First-principles data

CaAuAs, (11-20) film, ≈11-Å-thick layer with the outermost As substituted by Sb, indices in the ordered crystal's lattice basis
functional: r2SCAN
work function: 3.79 eV

Cu$_{5}$P$_{2}$ (Ibam, #72)
functional: r2SCAN
density of states within about 0.4 eV of the Fermi level: 0.269 states/eV per atom

B$_{13}$C$_{2}$ (R$\bar{3}$m, #166), substitutional gallium impurity at the boron site (next to 5 B and 1 C), substituted fraction x = 1/52
functional: BEEF-vdW
density of states within about 0.4 eV of the Fermi level: 0.180 states/eV per atom

Ti$_{2}$NbMo$_{5}$ (I4/mmm, #139)
functional: r2SCAN
lattice constant a: 6.334 Å
lattice constant c: 6.324 Å

La$_{5}$Ag$_{3}$(110) (P4/mmm, #123), d$_{slab}$ = 13.3 Å
functional: r2SCAN
work function: 2.82 eV

Sr$_{2}$PtH$_{4}$ (I4/mmm, #139), neutral platinum vacancy, 35-atom supercell
functional: r2SCAN
mean outward shift of the defect site's first shell of neighbours: -0.081 Å
largest shift of a host atom: 0.081 Å

HfRh$_{2}$Al$_{5}$(100) (I4/mmm, #139), d$_{slab}$ = 6.1 Å
functional: optPBE-vdW
density of states within about 0.2 eV of the Fermi level: 0.673 states/eV per atom

Mg$_{3}$GaAlN$_{4}$ (Cc, #9), neutral gallium vacancy, 36-atom supercell
functional: BEEF-vdW
remark: doubtful
net spin moment of the cell: 2.927 μB

Ba3ZnN2O (P4/mmm), (110) surface, 11.5 Å film
functional: HSE06
calculated smallest direct gap: 1.340 eV

MgRuO$_{4}$ (P2$_{1}$/c, #14)
functional: SevenNet-l3i5 (machine-learned potential)
remark: without LO-TO splitting
highest zone-center phonon: 713 cm⁻¹

Ta$_{8}$V (I4/mmm, #139)
functional: PBEsol
volume: 17.2 Å³ per atom

ZrMo$_{3}$C$_{2}$N$_{2}$ (C2/m, #12)
functional: r2SCAN+SOC
remark: doubtful: it includes the strain energy of another functional's geometry
formation energy: -0.48 eV per atom

YNiAl$_{4}$Ge$_{2}$(11$\bar{2}$0) (R$\bar{3}$m, #166), d$_{slab}$ = 8.1 Å
functional: PBEsol
work function: 4.26 eV

Cu$_{2}$HfBr$_{6}$ (R$\bar{3}$, #148), neutral hafnium vacancy, 36-atom supercell
functional: LDA
net spin moment of the cell: 3.994 μB
largest spin moment on one atom: 0.303 μB

BaVSn$_{2}$F$_{8}$(010) (P$\bar{1}$, #2), d$_{slab}$ = 11.0 Å
functional: vdW-DF2
electron affinity: 2.34 eV

orthorhombic magnesium silicon nitride, substitutional germanium impurity at the nitrogen site (site 2 of 2), substituted fraction x = 1/16
functional: PBEsol
net spin moment of the cell: 1 μB
largest spin moment on one atom: 0.217 μB

KThCuS$_{3}$ (Cmcm, #63), neutral thorium vacancy, 36-atom supercell
functional: PBEsol
net spin moment of the cell: 3.995 μB
largest spin moment on one atom: 0.272 μB

Ru$_{2}$Al$_{3}$(101) (I4/mmm, #139), d$_{slab}$ = 12.0 Å
functional: mTASK
work function: 3.22 eV

TiV$_{2}$, (10-10) film, ca. 13 Å thick
functional: PBEsol
lattice constant a: 4.994 Å
lattice constant b: 7.955 Å
mean distance to the nearest neighbour: 2.507 Å
height between the outermost atoms: 11.27 Å

BaAg2GeSe4 (I-42m)
functional: PBEsol
volume: 25.8 Å³ per atom
observed: BaAg2GeSe4 (I222): volume 26.44 Å³/atom (diffraction)

WMoS$_{3}$Se, substitutional indium impurity at the tungsten site in a sheet, substituted fraction x = 1/6
functional: HSE06
calculated gap between filled and empty levels: 0.813 eV
net spin moment of the cell: 1 μB
largest spin moment on one atom: 0.476 μB

MnFePd$_{3}$Ni$_{3}$ (P4mm, #99)
functional: rMS-RPBEl
density of states within about 0.4 eV of the Fermi level: 0.572 states/eV per atom
spin polarisation near the Fermi level: -37.18 %
largest spin moment on one atom: 3.895 μB

SrZn$_{2}$P$_{2}$(101) (I4/mmm, #139), d$_{slab}$ = 11.2 Å
functional: HSE06
mean distance to the nearest neighbour: 2.550 Å
distance between the film's outermost nuclei: 10.26 Å
shortest distance between two atoms: 2.319 Å

SrAg$_{2}$GeS$_{4}$ (I222, #23)
functional: PBEsol
lowest optical phonon at the zone centre (negative if imaginary): 50.09 cm⁻¹

Sr2ZnPBi (P21/m), (010) surface, 6.7 Å film
functional: PBEsol
ionization energy: 3.86 eV

Hg5S2Se2Te (I-4m2)
functional: PBEsol
elastic constant C44: 20.32 GPa
Poisson's ratio (Hill average): 0.378
longitudinal speed of sound in a polycrystal: 3.009 km/s
transverse speed of sound in a polycrystal: 1.335 km/s
elastic Debye temperature: 146.7 K

CoPt, (10-10) film, t ≈ 9 Å, outermost Pt atoms replaced with Al
functional: r2SCAN
calculated band gap: 0.00 eV

L10 FeNi (P4/mmm)
functional: vdW-DF
density of states within about 0.2 eV of the Fermi level: 0.602 states/eV per atom
mean Fermi velocity: 4.713 10⁵ m/s
spin polarisation near the Fermi level: -39.02 %
largest spin moment on one atom: 2.544 μB
observed: Fe0.5Ni0.5 (alloy, Fm-3m): ordered moment 2.54 μB (single crystal, for Fe, 300 K, disordered, neutron scattering)

Ga6Te2Se3S (Cm)
functional: PBEsol+D3(BJ)
electron effective mass: 0.21 electron masses

FeRu2Sn3 (Imma)
functional: PBEsol
magnetic moment: 0.51 μB per atom

Nb2PtSi2 (C2/m)
functional: PBEsol
remark: doubtful: the average over energy may be far from the value at the Fermi level itself, and can even change the other way
density of states within about 0.4 eV of the Fermi level: 0.418 states/eV per atom

Mg$_{4}$Pd$_{3}$Au (R$\bar{3}$m, #166)
functional: EAM (force field)
remark: without LO-TO splitting
highest zone-center phonon: 289 cm⁻¹